Computed values

A random alloy of GdBiSn2O7 in Fd-3m was studied in hybrid DFT (HSE06) (remark: The cell didn't keep the structure that is given, since the atoms of one kind of site moved 0.21 Å together, so its values are those of a distorted form), where its calculated bandgap equals 4.47 eV. Within hybrid DFT (HSE06), a random alloy of Ga0.077B0.923P in F-43m is found to have a calculated bandgap of 1.87 eV. Within DFT (r2SCAN), epsilon-TiO is found to have a calculated bandgap of 0.00 eV. Cu in Fm-3m was studied in DFT (r2SCAN), where its calculated bandgap equals 0.00 eV. When it is measured, the band gap is 0 eV (a metal, no gap). Within hybrid DFT (HSE06), a random alloy of ZnAl0.5Ga1.5O4 in Fd-3m is found to have a calculated bandgap of 4.73 eV. A random alloy of ZnGeP0.214As1.786 in I-42d was studied in hybrid DFT (HSE06), where its calculated bandgap equals 1.17 eV. A random alloy of Fe0.375Si2.625N4 in P63/m was studied in hybrid DFT (HSE06), where its calculated bandgap equals 0.59 eV. BaLu2O4 in Pnma was studied in DFT (r2SCAN), where its calculated bandgap equals 3.54 eV. Within hybrid DFT (HSE06), a random alloy of Ga0.369In0.631P in F-43m is found to have a calculated bandgap of 1.80 eV. Within hybrid DFT (HSE06), a random alloy of Ag0.875Cu0.125InSe2 in I-42d is found to have a calculated bandgap of 0.89 eV. A random alloy of YScO3 in Ia-3 was studied in hybrid DFT (HSE06), where its calculated bandgap equals 5.82 eV. In the lab, YScO3 (amorphous) shows a band gap of 6.0 eV (film). Within hybrid DFT (HSE06), a random alloy of Cu3V0.5P1.5O8 in P-1 is found to have a calculated bandgap of 3.42 eV. YTe2S in Cmcm was studied in r2SCAN+rVV10, where its calculated bandgap equals 0.00 eV. A random alloy of ZnCrFeO4 in Fd-3m was studied in hybrid DFT (HSE06), where its calculated bandgap equals 3.01 eV. A random alloy of Ni0.875Zn0.125O in Fm-3m was studied in hybrid DFT (HSE06), where its calculated bandgap equals 4.09 eV. Within hybrid DFT (HSE06), a random alloy of AlNb0.5Ta0.5O4 in C2/m is found to have a calculated bandgap of 5.27 eV.